formula, symmetry, case, expt., method, remark, result
GdTe2O5Cl, #51, -, -, r²SCAN+rVV10, -, maximum on-site magnetic moment 6.92 Bohr magnetons; saturation magnetisation μ_0M_s 0.00 T; energetic preference for ferromagnetism over the lowest-lying alternative ordering 0.0 meV per magnetic atom
Mn2(SO4)(OH)2, C2/c, -, -, r²SCAN+U+rVV10, -, maximum on-site magnetic moment 4.21 Bohr magnetons; saturation magnetisation μ_0M_s 0.00 T; energetic preference for ferromagnetism over the lowest-lying alternative ordering -19 meV per magnetic atom
BiSF, #194, -, -, r2SCAN, -, magnetic moment 0.00 Bohr magnetons per atom
MnSiB, #31, -, -, PBE, -, atomic volume 10.5 Å³ per atom
Nb9Se, #12, -, -, r²SCAN+rVV10, -, ρ_calc 8.54 g/cm^3; E_hull (compound itself excluded from the hull) 42 meV/atom; density of states at the Fermi level 0.86 per eV per atom
SiS2, #205, -, "SiS2 (Ibam): formation enthalpy = -250 kJ/mol, or -0.88 eV/atom (298 K, thermochemical tables)", rev-vdW-DF2, -, formation energy per atom -0.24 eV/atom
Ba2TiVO6, #107, -, -, r²SCAN+U, -, modulus of rigidity (G) 87 GPa; E 213 GPa
LuAl3Se6, P-31c, -, -, r²SCAN+rVV10, -, atomic volume 33.8 Å³ per atom
Mn4Co4C, #139, "double counting: fixed, kelvin: 600", -, PBEsol+DMFT at 600 K with a fixed double counting, -, "proportion of states on the magnetic ions at the poorer edge of the DMFT band gap, defined as 0 if the gap is absent or set by a broad band 0.0 %"
ScRh2Al, Fm-3m, -, -, r2SCAN, -, B0 180 GPa; modulus of rigidity (G) 96 GPa; E 244 GPa
BaCr2Se2, #139, -, -, r2SCAN, -, ρ_calc 5.70 g/cm^3; E_hull (compound itself excluded from the hull) 181 meV/atom; E_coh per atom 3.88 eV/atom
RbErBeO3, #194, -, -, r2SCAN, -, atomic volume 14.1 Å³ per atom
LiMn2Cl6, Fdd2, -, -, r²SCAN+U, -, ρ_calc 2.62 g/cm^3
AgBiS2, #227, element: Ag, -, "r²SCAN, harmonic", -, r2SCAN frequency of the lowest optical mode at Γ (negative values denote imaginary frequencies) 40 1/cm; highest optical phonon frequency at the Gamma point calculated with r2SCAN without LO/TO splitting 251 1/cm; softest cell-doubling zone-boundary phonon in r2SCAN (imaginary frequencies given as negative) -27 1/cm; most negative vibrational frequency with the r2SCAN meta-GGA (0 if all frequencies are real) -27 1/cm; ω_max (r2SCAN) 251 1/cm
La2MnPdO6, #14, -, -, PBE, -, magnetic moment 0.29 Bohr magnetons per atom
V2O3F, Pc, element: V, -, PBEsol+U+V, -, mean linear-response U 6.53 eV; average metal–ligand intersite Hubbard V from linear response 1.31 eV; fraction of d character at the top of the valence band in PBEsol+U+V 32 %
SrAlSn, #194, -, -, r2SCAN, -, atomic volume 28.8 Å³ per atom
U3As2N2, #166, -, -, r2SCAN, the crystal is unstable, energy release (−ΔE) for reaction with water ice 2.06 eV per molecule
ThO2, Pnma, -, "ThO2 (fluorite, Fm-3m): formation enthalpy = -1226.4 kJ/mol (298 K, combustion calorimetry)", HSE06, -, formation energy per atom -3.89 eV/atom
β-Fe2O(PO4), #141, -, -, r2SCAN, -, formation energy per atom -2.00 eV/atom
Cs2Cd3Sn2, R-3m, no spin, -, r2SCAN, -, atomic volume 50.3 Å³ per atom
K2PtBr6, #14, -, -, HSEsol, -, magnetic moment 0.00 Bohr magnetons per atom
Rb2SrMgP2, #72, -, -, r²SCAN+rVV10, -, formation energy per atom -0.81 eV/atom
NaInS2, #166, -, -, HSE06, -, "calculated smallest direct band-gap energy Eg,dir 3.04 eV"
Ba2ZrSnO6, Fm-3m, -, "BaZr0.5Sn0.5O3 (alloy, Pm-3m): band gap = 4.2 eV (UV-vis diffuse reflectance at room temperature)", HSE06, -, calculated Eg 5.85 eV
ZrNBr, Pmmn, -, volume = 21.37 Å³/atom (diffraction), r2SCAN, -, atomic volume 22.4 Å³ per atom
ScTi3S6, #146, -, -, "a learned potential, which relaxed it where DFT didn't", -, MLIP-relaxed volume 18.21 Å³ per atom; formation energy ΔEf predicted by a machine-learned interatomic potential (MLIP) for its own relaxed structure -1.657 eV/atom; energy above hull after MLIP-only relaxation 68 meV/atom
Mn5FeOsIr3, #109, -, -, r2SCAN, -, atomic volume 13.5 Å³ per atom
Co2Pd2Be, #139, "double counting: fixed, kelvin: 600", -, PBEsol+DMFT at 600 K with a fixed double counting, -, "proportion of states on the magnetic ions at the poorer edge of the DMFT band gap, defined as 0 if the gap is absent or set by a broad band 0.0 %"
LiBaLaWO6, P1, -, -, r2SCAN, -, ε∞ (r2SCAN) 4.39
La3RhTe4, #160, -, -, PBE, -, ρ_calc 5.89 g/cm^3; E_hull (compound itself excluded from the hull) 75 meV/atom; E_coh per atom 4.86 eV/atom
TiIrSn, #216, -, -, r2SCAN, -, formation energy per atom -0.67 eV/atom